| compound | symmetry | case | theory | remark | result | experiment |
|---|---|---|---|---|---|---|
| Ca3PbH2 | Cmcm, orthorhombic | - | DFT (r2SCAN) | - | V/N 22.3 Å³/atom | volume = 22.45 Å³/atom (296 K, diffraction) |
| ZrRu3C | Pm-3m, cubic | tantalum at the zirconium position (Ta_Zr), 1 out of 8 | DFT (r2SCAN) | - | lattice parameter along the a axis 4.066 Å; mean dopant–neighbour distance over the 12 closest atoms 2.825 Å; change in average atomic volume -0.455 % | - |
| ordered In0.5Ga0.5N | Pc, monoclinic | oxygen at the nitrogen position (O_N) (site 3 of 4), 1 out of 16 | hybrid DFT (HSE06) | - | substitutional energy -1.53 eV | - |
| post-perovskite magnesium metagermanate | Cmcm, orthorhombic | titanium at the magnesium position (Ti_Mg), 1 out of 6 | r2SCAN+D3(BJ)-ATM | - | substitutional energy 1.66 eV | - |
| Y2CSe | P6_3/mmc, hexagonal | nitrogen at the carbon position (N_C), 1 out of 8 | hybrid DFT (HSE06) | - | substitutional energy -2.36 eV | - |
| ordered Rb0.5Li0.5Br | P4/nmm, tetragonal | - | hybrid DFT (HSE06) | - | V/N 31.5 Å³/atom | Rb0.5Li0.5Br (Cmcm): volume = 31.56 Å³/atom (diffraction) |
| RbMgAgTe2 (100) | I-4m2, tetragonal | 11.2 Å thick film | SOGGA | - | theoretical band gap 0.84 eV | - |
| Pb8Te (001) | I4/mmm, tetragonal | 10.0 Å thick film | HSEsol | doubtful: it includes the strain energy of another functional's geometry | surface energy 0.35 J m⁻² | - |
| Ti4TaFe5 (110) | P4/mmm, tetragonal | 8.3 Å thick film | EAM (force field) | - | surface energy 1.91 J m⁻² | - |
| BaCaAg2Zn2 | P-3m1 | (11-20) surface, 7.0 Å film | hybrid DFT (HSE06) | doubtful: it includes the strain energy of another functional's geometry | surface energy 0.67 J m⁻² | - |
| L12 TaCo3 | Pm-3m, cubic | nickel at the cobalt position (Ni_Co), 1 out of 24 | DFT (r2SCAN) | - | near-Fermi-level density of states (DOS, window half-width ≈ 0.4 eV) 0.921 states/eV per atom | - |
| Ir2AuSi2 | I4/mmm, tetragonal | antimony at the silicon position (Sb_Si), 1 out of 18 | hybrid DFT (HSE06) | - | near-Fermi-level density of states (DOS, window half-width ≈ 0.4 eV) 0.150 states/eV per atom | - |
| La2YNi (110) | P4mm, tetragonal | 7.4 Å thick film | SOGGA | - | work function 2.78 eV | - |
| rock-salt stannous selenide (110) | - | 14.7 Å thick film | DFT (r2SCAN) | - | surface energy 0.34 J m⁻² | - |
| Ir2Ni5Ga (110) | Fmmm, orthorhombic | 10.4 Å thick film | DFT-PBEsol | - | surface energy 2.16 J m⁻² | - |
| WPd4 (001) | I4/m, tetragonal | 5.7 Å thick film | DFT (LDA) | doubtful: it includes the strain energy of another functional's geometry | surface energy 2.64 J m⁻² | - |
| ReSSe | I-4m2, tetragonal | bromine at the sulfur position (Br_S), 1 out of 8 | DFT (LDA) | doubtful: the moment doesn't fit the electron count, so bands are partly filled on this k-mesh | net spin magnetic moment per cell 0.713 μB; largest on-site spin moment 0.130 μB | - |
| Y4PtIn3 | P4/mmm, tetragonal | - | r2SCAN+SOC | doubtful: it includes the strain energy of another functional's geometry | heat of formation -0.79 eV/atom | - |
| MgCrO3 | R-3, rhombohedral | - | DFT-PBEsol | - | transverse acoustic velocity v_T in polycrystalline form 4.268 km/s; Debye characteristic temperature from elastic data 666.0 K | - |
| Hf3TaRu2 | P4/mmm, tetragonal | neutral tantalum vacancy (V_Ta), 24 atoms per supercell | hybrid DFT (HSE06) | - | near-Fermi-level density of states (DOS, window half-width ≈ 0.4 eV) 0.454 states/eV per atom | - |
| Mo2SnS6 | P3m1 | Te substituting for S (site 5 of 6), 1 in 24 | HSE06+D3(BJ) | - | theoretical largest gap near E_F 0.457 eV; theoretical electronic gap between occupied and empty levels 0.457 eV | - |
| TaNb2Mo3 (010) | Cmmm, orthorhombic | 6.9 Å thick film | DFT-PBEsol | - | near-Fermi-level density of states (DOS, window half-width ≈ 0.2 eV) 1.035 states/eV per atom | - |
| In2AlAs3 | C2 | (100) surface, 6.3 Å film | BLYP | - | theoretical band gap 0.58 eV | - |
| WCo2Ni | I-4m2, tetragonal | neutral nickel-on-cobalt antisite (Ni_Co) (site 2 of 2), 36-atom host supercell, chemical potentials taken from the elemental phases | DFT (r2SCAN) | - | ΔE_f -0.08 eV | - |
| Ni5Al3 | Cmmm, orthorhombic | manganese at the nickel position (Mn_Ni) (next to 4 Al and 8 Ni), 1 out of 20 | DFT (r2SCAN) | - | substitutional energy 0.24 eV | - |
| FeNiZn2 | P4mm, tetragonal | - | PBEsol+DMFT | - | maximum long-time d-shell magnetic moment in the paramagnetic phase 2.062 μB; largest unscreened (instantaneous) d-shell local moment 2.449 μB | - |
| Fe11Co | P-6m2, hexagonal | gallium at the iron position (Ga_Fe) (site 1 of 6), 9.09% Ga doping | optB86b-vdW | doubtful | net spin magnetic moment per cell 1.185 μB | - |
| AsP3 | - | sheet | DFT (LDA) | doubtful | conduction band minimum below the vacuum level 4.24 eV | - |
| Nb5Te4 | I4/m | La substituting for Nb (12-fold site), 1 in 15 | hybrid DFT (HSE06) | - | substitutional energy 1.79 eV | - |
| niobium oxydibromide | P-1, triclinic | isolated sheet, 1-layer | DFT (LDA) | doubtful | harmonic average of the effective mass of holes over crystal directions 5.657 m₀ | - |
| magnesium difluoride (010) | Pbcn, orthorhombic | 11.1 Å thick film | hybrid DFT (HSE06) | - | theoretical band gap 8.63 eV | bulk MgF2 (P42/mnm): band gap = 12.4 eV (reflectance) |
| U3Al2Si3 | I4cm, tetragonal | - | AM05 | doubtful: the result may owe much to the strain of another method's geometry | spin polarisation of the electronic states near the Fermi level 15.22 %; largest on-site spin moment 1.368 μB | - |